Crystal, Space group, System, Method, Remark, Result, experimental value
tetragonal Ga1 Zn3, "I4/mmm, no. 139", -, HSE06, without LO-TO splitting, highest zone-center phonon 163 cm⁻¹, -
orthorhombic Al3 Hf2 Pt1, "Cmmm, no. 65", -, r2SCAN+SOC, -, volume 17 Å³ per atom, -
tetragonal Ga2 Hg1 Sc3, "P4/mmm, no. 123", -, HSE06, -, volume 20 Å³ per atom, -
hexagonal Ge1 Pt1 Zr1, "P6̄2m, no. 189", -, SCAN+rVV10, -, calculated band gap 0.0 eV, -
monoclinic As3 Cu2 P1 Y2 Zn2, "Cm, no. 8", -, PET-MAD-S 1.6 (machine-learned potential), without LO-TO splitting, highest zone-center phonon 284 cm⁻¹, -
zircon-type yttrium vanadate, -, under uniaxial strain of +1% in the [001] direction, GGA-PBEsol, -, volume 13 Å³ per atom, unstrained YVO4 (I41/amd): volume = 13.28 Å³/atom (diffraction)
orthorhombic Ti1 W3, "Pmm2, no. 25", in the unit cell of W₃Mo, GGA-PBEsol, -, phonon-limited resistivity at 300 K 57 μΩ cm, -
B5N3As2, Imm2, -, TASK, -, density of states within about 0.2 eV of the Fermi level 0.021 states/eV per atom, -
monoclinic Al2 Ga2 Ge1 O8, "C2/m, no. 12", -, HSE06, -, calculated band gap 5.1 eV, -
orthorhombic silicon(IV) sulfide, "Ibam, no. 72", applied [100]–[010] shear of +5.4%, r2SCAN+D3(BJ), -, energy relative to the unstrained cell 2.512 meV/atom; shear stress 0.615 GPa, -
orthorhombic B3 N1 P2, "Imm2, no. 44", under uniaxial strain of +1.2% in the [001] direction, GW (G₀W₀@HSE06), -, calculated smallest direct gap 2.319 eV, -
Cs2PbSeSO8, R3m, -, TM, -, formation energy -1.5 eV per atom, -